{"formula": "tetragonal PtCu", "sg": "P4/mmm", "xc": "DFT-PBE", "average vF [10⁵ m/s]": 4.204}
{"formula": "ZrHfSi2", "sg": "Pmmm", "case": "on the lattice of ZrTiSi2", "xc": "PW91", "average vF [10⁵ m/s]": 5.523}
{"formula": "Cu", "sg": "Fm-3m", "case": "+2% biaxial strain in the (001) plane", "xc": "DFT-PBEsol", "average vF [10⁵ m/s]": 10.83, "E_strain [meV atom⁻¹]": 2.740}
{"formula": "AlB2-type HoB₂", "case": "(0001) in-plane biaxial strain of +2%, no out-of-plane cell relaxation", "xc": "DFT-PBE", "average vF [10⁵ m/s]": 2.683, "highest spin moment of any atom [Bohr magnetons]": 3.780, "E_strain [meV atom⁻¹]": 11.21, "average in-plane stress (tensile positive) [GPa]": 7.312}
{"formula": "cubic CoFe", "sg": "Pm3̄m", "xc": "BLYP", "remark": "doubtful", "average vF [10⁵ m/s]": 3.415}
{"formula": "Ni", "sg": "I4/mmm", "case": "at 2 GPa", "measured": "Ni (Fm-3m) at ambient pressure: ordered moment 0.6 μB (for Ni, reduced to saturation at 0 K)", "xc": "DFT (LDA)", "average vF [10⁵ m/s]": 3.216, "highest spin moment of any atom [Bohr magnetons]": 0.601}
{"formula": "cubic EuSe", "sg": "Fm3̄m", "measured": "ordered moment 6.96 μB (NaCl type, for Eu, extrapolated to 0 K)", "xc": "DFT-r2SCAN", "average vF [10⁵ m/s]": 1.670, "highest spin moment of any atom [Bohr magnetons]": 6.531}
{"formula": "hexagonal ordered Sn₀.₅Ge₀.₅", "sg": "P6₃/mmc", "xc": "MS2", "remark": "doubtful", "average vF [10⁵ m/s]": 9.866}
{"formula": "rhombohedral ordered Ga₀.₅Al₀.₅", "sg": "R3̄m", "case": "+3% equibiaxial strain in (101̄0)", "xc": "DFT-PBE", "remark": "doubtful", "average vF [10⁵ m/s]": 14.40, "E_strain [meV atom⁻¹]": -1.535}
{"formula": "cubic Cd", "sg": "Fm3̄m", "xc": "DFT-PBEsol", "remark": "doubtful", "average vF [10⁵ m/s]": 14.86}
{"formula": "cubic LiCuIn₂", "sg": "F4̄3m", "xc": "DFT (LDA)", "remark": "doubtful", "average vF [10⁵ m/s]": 11.17}
{"formula": "orthorhombic Ag₃In", "sg": "Cmmm", "xc": "LAK", "remark": "doubtful", "average vF [10⁵ m/s]": 11.94}